Computed values

Ba$_{3}$As$_{2}$P (space group P$\bar{6}$2m) was studied in r²SCAN, where its lowest optical phonon at the zone centre (negative if imaginary) equals 70.46 cm⁻¹, its mean lattice thermal conductivity at 300 K equals 2.411 W/(m K), its lattice thermal conductivity across the c axis at 300 K equals 2.403 W/(m K), its lattice thermal conductivity along the c axis at 300 K equals 2.425 W/(m K) and its mean lattice thermal conductivity at 300 K with a single isotope of each element equals 2.417 W/(m K). Sn3SiGe4 (space group Cm) (at 2 GPa) was studied in GFN1-xTB (tight binding) (remark: without LO-TO splitting), where its top optical phonon equals 318 cm-1. Within GGA-PBEsol, Na$_{2}$TaBiO$_{6}$ (space group R3) is found to have a volume of 12.5 Å³/atom. Within GGA-PBEsol, W$_{2}$Co$_{3}$Cu (space group R$\bar{3}$m) (using the Nb$_{2}$Co$_{3}$Cu cell parameters) is found to have a lowest optical phonon at the zone centre (negative if imaginary) of -45.32 cm⁻¹. ordered PbSnSe$_{0.5}$STe$_{0.5}$ (space group Cm) was studied in HSE, where its density equals 6.703 g/cm³, its mean distance to the nearest neighbour equals 2.843 Å, its lattice constant a equals 14.29 Å, its lattice constant b equals 4.290 Å, its lattice constant c equals 7.584 Å and its β of the conventional cell equals 100.5 °. NiRh$_{2}$Zn$_{3}$ (space group P4/mmm) was studied in BEEF-vdW, where its density of states within about 0.2 eV of the Fermi level equals 0.505 states/eV per atom. Within r²SCAN, ScPd2Au (space group P4/mmm) is found to have a density of 11.64 g/cm³, a mean distance to the nearest neighbour of 2.821 Å, a lattice constant a of 4.081 Å, a lattice constant c of 3.896 Å and a mean distance from the Au site to its 12 nearest neighbours of 2.843 Å. Within HSE, ordered Cd$_{0.75}$Zn$_{0.25}$Te (space group P3m1) is found to have a calculated band gap of 1.56 eV. Within r2SCAN+D3(BJ), Zr2Mo2CN (space group P2/m) is found to have a bulk modulus of 217 GPa. SrMg$_{4}$Sc (space group F$\bar{4}$3m) (ε = +2.4% along [110], all other strain components zero) was studied in LDA, where its density of states within about 0.2 eV of the Fermi level equals 0.946 states/eV per atom. Within LDA, Y$_{6}$C$_{3}$Se$_{2}$S (space group C2/m) is found to have a calculated band gap of 0.00 eV. Within LDA, NiAs-type IrSn (space group P6$_{3}$/mmc) is found to have a volume of 18.7 Å³/atom. When it is measured, the volume is 19.05 Å³/atom (diffraction). FeMnNi (space group I4mm) was studied in MACE-MPA-0 (machine-learned potential), where its energy of formation equals 0.02 eV/atom. CaCoMnGe2 (space group I-4m2) (+0.5% biaxial strain in the (001) plane) was studied in r²SCAN (remark: without LO-TO splitting), where its top optical phonon equals 247 cm-1. Within BEEF-vdW, HfReSe$_{2}$Te$_{2}$ (space group P$\bar{6}$m2) is found to have a density of states within about 0.2 eV of the Fermi level of 0.538 states/eV per atom. ordered Ga$_{2.5}$Al$_{0.5}$N$_{2}$Sb (space group P3m1) was studied in HSE (remark: doubtful), where its density of states within about 0.4 eV of the Fermi level equals 0.166 states/eV per atom.